{"compound": "Cs2Mg2Te3", "space_group": "C2/m", "method": "r²SCAN+rVV10", "bulk modulus K [GPa]": 20}
{"compound": "Al2Rh3B2", "space_group": "No. 65", "method": "r2SCAN meta-GGA", "bulk modulus K [GPa]": 222}
{"compound": "CsCl-type GaNi", "method": "r2SCAN meta-GGA", "bulk modulus K [GPa]": 178}
{"compound": "Au2Ag3", "space_group": "No. 2", "method": "r2SCAN meta-GGA", "bulk modulus K [GPa]": 122}
{"compound": "Sm2Sn2O7", "space_group": "Fd-3m", "method": "r2SCAN meta-GGA", "bulk modulus K [GPa]": 185, "experiment": "bulk modulus 194 GPa (polycrystal, ultrasonic resonance)"}
{"compound": "In4SbSe3", "space_group": "I4/mmm", "method": "r²SCAN+rVV10", "bulk modulus K [GPa]": 61}
{"compound": "Hf6Zr3N", "space_group": "Cmc21", "method": "r2SCAN meta-GGA", "bulk modulus K [GPa]": 117}
{"compound": "Ba2LuTaO6", "space_group": "Fm-3m", "method": "r²SCAN+U", "bulk modulus K [GPa]": 157}
{"compound": "Gd2H4S", "space_group": "No. 166", "method": "r2SCAN meta-GGA", "bulk modulus K [GPa]": 88}
{"compound": "InCu2BS4", "space_group": "No. 121", "method": "r2SCAN meta-GGA", "bulk modulus K [GPa]": 95}
{"compound": "In3CdCs", "space_group": "No. 107", "method": "r²SCAN+rVV10", "bulk modulus K [GPa]": 31}
{"compound": "beta-niobium hemicarbide", "method": "r2SCAN meta-GGA", "bulk modulus K [GPa]": 251}
{"compound": "Pd12Te", "space_group": "No. 148", "method": "DFT (PBEsol)", "bulk modulus K [GPa]": 195}
{"compound": "InTeBr", "space_group": "No. 14", "method": "r²SCAN+rVV10", "bulk modulus K [GPa]": 18}
{"compound": "filled skutterudite Fe4CaSb12", "method": "r2SCAN meta-GGA", "bulk modulus K [GPa]": 74, "experiment": "bulk modulus 87 GPa (filled skutterudite, 300 K, high-pressure synchrotron powder XRD)"}
{"compound": "Hf3Cu4Si4", "space_group": "Immm", "method": "r2SCAN meta-GGA", "bulk modulus K [GPa]": 164}
{"compound": "Pd4Pt4Sn", "space_group": "I4/mmm", "method": "r²SCAN+rVV10", "bulk modulus K [GPa]": 227}
{"compound": "CrAl3", "space_group": "I4/mmm", "method": "r2SCAN meta-GGA", "bulk modulus K [GPa]": 102}
{"compound": "Al2CuIr", "space_group": "No. 225", "method": "r2SCAN meta-GGA", "bulk modulus K [GPa]": 189}
{"compound": "Pd2TlSe3", "space_group": "No. 164", "method": "r2SCAN meta-GGA", "bulk modulus K [GPa]": 31}
{"compound": "2H-LiTaS2", "space_group": "P63/mmc", "method": "r²SCAN+rVV10", "bulk modulus K [GPa]": 95}
{"compound": "RuB2 (ruthenium diboride)", "space_group": "No. 191", "method": "r2SCAN meta-GGA", "bulk modulus K [GPa]": 299, "experiment": "RuB2 (Pmmn): bulk modulus 281 GPa (X-ray diffraction under pressure)"}
{"compound": "Ni2Sr3O5", "space_group": "No. 71", "method": "r²SCAN+U+rVV10", "bulk modulus K [GPa]": 127}
{"compound": "HgCu2GeTe2Se2", "space_group": "No. 5", "method": "r²SCAN+rVV10", "bulk modulus K [GPa]": 60}